## orthorhombic TaRe [Cmmm], under uniaxial strain of +1% in the [010] direction
GGA-PBEsol results
volume: 16.0 Å^3/atom

## hexagonal Nb4P2O [P-6m2], 4 GPa
PET-MAD-S 1.6 (machine-learned potential) results
volume: 15.4 Å^3/atom

## orthorhombic LiFeNbO4 [Imma], spin polarization neglected
GGA-PBE results
volume: 10.4 Å^3/atom

## rhombohedral MgSnN2 [R3m]
SCAN results
volume: 14.0 Å^3/atom

## rock-salt CdTe [Fm-3m]
r²SCAN results
volume: 27.9 Å^3/atom
lab value: CdTe (F-43m): volume = 34.01 Å³/atom (diffraction)

## TiS3 [P21/m]
PBE+D3(BJ) results
volume: 17.8 Å^3/atom
lab value: volume = 18.12 Å³/atom (293 K, diffraction)

## rhombohedral Zn6Bi3As [R-3m]
r²SCAN results
volume: 25.2 Å^3/atom

## rock-salt NaCl
PBE+D4 results
volume: 22.8 Å^3/atom
lab value: volume = 22.19 Å³/atom (diffraction)

## monoclinic ordered Si0.25Ge1.75Mo [Pm], under biaxial strain of +1% in the (001) plane
r²SCAN results
volume: 15.8 Å^3/atom

## MgCdGa4O8 [F-43m], +1% uniaxial strain along [110]
GGA-PBEsol results
volume: 11.0 Å^3/atom

## orthorhombic Hf2ZrNbO8 [Pmm2], under uniaxial strain of -1.5% in the [100] direction
GGA-PBE results
volume: 11.2 Å^3/atom

## orthorhombic ordered In0.5Ga0.5Se [I222], under biaxial strain of +1% in the (001) plane
GGA-PBE results
volume: 27.1 Å^3/atom